Calculations on Rb₄LiSn₂VO₇ (space group R3m, #160) with DFT-HSE06 yield a theoretical Eg (direct) of 3.39 eV and a theoretical Eg (with SOC) of 3.14 eV.
With r²SCAN+rVV10, we obtain for Ba₂PtH₄ (space group Pmmn, #59) a theoretical Eg (direct) of 0.68 eV.
Calculations on CsMg5H11 (space group P-421m) with DFT-HSE06 yield a theoretical Eg (direct) of 3.85 eV.
With HSEsol, we obtain for MgSc₂O₄ (space group P4₁22, #91) a theoretical Eg (direct) of 6.19 eV, a ρ of 3.68 g cm⁻³ and an energy above the convex hull of competing phases of 79 meV atom⁻¹.
With DFT-HSE06, we obtain for Pb2TiOF6 (space group P1) a theoretical Eg (direct) of 5.44 eV and a theoretical Eg (with SOC) of 5.29 eV.
With DFT-HSE06, we obtain for Bi(HSeO₃)(SeO₃) (space group Cmc2₁, #36) a theoretical Eg (direct) of 5.25 eV.
Calculations on Rb₂Si₃O₇ (space group R3̄m, #166) with DFT-HSE06 yield a theoretical Eg (direct) of 6.76 eV.
With DFT-HSE06, we obtain for beta-gallium sesquiselenide (space group Cc, #9) a theoretical Eg (direct) of 2.11 eV. When it is measured, the band gap is 2.28 eV (optical absorption edge).
Calculations on BaAg₂GeS₄ (space group I4̄2m, #121) with r²SCANh yield a theoretical Eg (direct) of 2.15 eV, a theoretical Eg (with SOC) of 1.69 eV, a ρ of 4.85 g cm⁻³ and an energy above the convex hull of competing phases of -41 meV atom⁻¹. In the lab, BaAg2GeS4 (I-42m) shows a band gap of 2.02 eV (tetragonal) and a density of 4.898 g/cm³ (tetragonal, calculated from X-ray cell).
With DFT-HSE06, we obtain for LaAcAl₂O₆ (space group Fm3̄m, #225) a theoretical Eg (direct) of 5.18 eV.
Calculations on Rb6Al3H4F11 (space group P4/mmm) with DFT-HSE06 yield a theoretical Eg (direct) of 3.89 eV and a theoretical Eg (with SOC) of 3.89 eV.
Calculations on InNbO₃ (space group R3m, #160) with DFT-HSE06 yield a theoretical Eg (direct) of 1.51 eV.
With HSE06+D3, we obtain for ordered Hg₀.₂Cd₀.₈S (space group R3m, #160) a theoretical Eg (direct) of 1.58 eV, a theoretical Eg (with SOC) of 1.57 eV, a ρ of 5.48 g cm⁻³ and an energy above the convex hull of competing phases of 4 meV atom⁻¹. In experiments on Hg0.2Cd0.8S (phase not stated), the density is 5.492 g/cm³ (orthorhombic, X-ray density from lattice parameters).
With HSE06+D3, we obtain for CaSnS₂ (space group P2₁/m, #11) a theoretical Eg (direct) of 0.76 eV, a theoretical Eg (with SOC) of 0.71 eV, a ρ of 4.09 g cm⁻³ and an energy above the convex hull of competing phases of 50 meV atom⁻¹.
Calculations on CsMgBi (space group P63/mmc) with DFT-HSE06 yield a theoretical Eg (direct) of 0.70 eV.
Calculations on CaTa₂O₄ (space group Pbcm, #57) with HSEsol yield a theoretical Eg (direct) of 2.64 eV, a theoretical Eg (with SOC) of 2.15 eV, a ρ of 9.05 g cm⁻³ and an energy above the convex hull of competing phases of 19 meV atom⁻¹.
Calculations on MgHg₂Te₃ (space group P3m1, #156) with DFT-HSE06 yield a theoretical Eg (direct) of 0.63 eV and a theoretical Eg (with SOC) of 0.34 eV.
With DFT-HSE06, we obtain for CaLaAsTe (space group P4₂/mmc, #131) a theoretical Eg (direct) of 0.85 eV and a theoretical Eg (with SOC) of 0.70 eV.
Calculations on CuSc₁₅O₂₄ (space group R3̄, #148) with DFT-r2SCAN yield a theoretical Eg (direct) of 1.55 eV.
With DFT-HSE06, we obtain for ordered Ge₀.₅Si₁.₅WO₇ (space group P2, #3) a theoretical Eg (direct) of 4.84 eV.
Calculations on Bi3O2Se3 (space group I4/mmm) with DFT-HSE06 yield a theoretical Eg (direct) of 0.91 eV.
With DFT-r2SCAN, we obtain for Li₃Ag₅Cd₈In₈S₂₄ (space group P2, #3) a theoretical Eg (direct) of 0.23 eV.
Calculations on Bi2CdO4 (space group R-3m) with r²SCAN+rVV10 yield a theoretical Eg (direct) of 2.61 eV.
With DFT-HSE06, we obtain for NaHg₂AlO₄ (space group P4₂/mcm, #132) a theoretical Eg (direct) of 3.59 eV.
With DFT-HSE06, we obtain for Na₂Ba₇Si₂S₇ (space group P31m, #157) a theoretical Eg (direct) of 1.97 eV and a theoretical Eg (with SOC) of 1.97 eV.
Calculations on SnGe2Si (space group I-42d) with DFT-HSE06 yield a theoretical Eg (direct) of 1.05 eV and a theoretical Eg (with SOC) of 0.87 eV.
Calculations on scheelite-type zirconium(IV) silicate with DFT-HSE06 yield a theoretical Eg (direct) of 6.14 eV, a ρ of 5.19 g cm⁻³ and an energy above the convex hull of competing phases of 78 meV atom⁻¹. Experimentally, ZrSiO4 (I41/a) has a density of 5.19 g/cm³ (scheelite type).
With DFT-HSE06, we obtain for ordered Ge₀.₅Si₁.₅HCl (space group Pm, #6) a theoretical Eg (direct) of 2.51 eV and a theoretical Eg (with SOC) of 2.41 eV.
With DFT-HSE06, we obtain for cubic LaAlO3 (space group Pm-3m) a theoretical Eg (direct) of 5.02 eV. In the lab, LaAlO3 (perovskite, R-3c) shows a band gap of 5.6 eV.
With r²SCAN+U, we obtain for Al2WO6 (space group P-31m) a theoretical Eg (direct) of 3.42 eV.
Calculations on SrCa2(OH)F5 (space group P3m1) with DFT-HSE06 yield a theoretical Eg (direct) of 7.75 eV.
Calculations on Yb₃Ga₂As₂S₂ (space group R3̄m, #166) with DFT-HSE06 yield a theoretical Eg (direct) of 1.27 eV.